[r²SCAN] NbMo5IrPt (space group Pmm2): a = 5.002 Å, b = 5.013 Å, lattice parameter c = 5.022 Å, D_calc = 12.66 g/cm³, average nearest-neighbor distance ⟨dNN⟩ = 2.552 Å
[PBE] tetragonal ordered In0.75Al0.25 (space group P4/mmm): a = 3.316 Å, lattice parameter c = 9.044 Å, D_calc = 6.201 g/cm³, average nearest-neighbor distance ⟨dNN⟩ = 3.166 Å
[r²SCAN] spinel CoCr2O4: a = 8.324 Å, D_calc = 5.226 g/cm³, average nearest-neighbor distance ⟨dNN⟩ = 1.971 Å [experiment: a = 8.332 Å (powder), density = 5.14 g/cm³ (cubic)]
[PBE] tetragonal Ba2SnTiO6 (space group P4/mmm): a = 5.803 Å, lattice parameter c = 4.126 Å, D_calc = 6.421 g/cm³, average nearest-neighbor distance ⟨dNN⟩ = 2.197 Å, shortest bond length from Sn to its first coordination sphere = 2.063 Å, largest Sn–ligand distance in the first coordination shell = 2.108 Å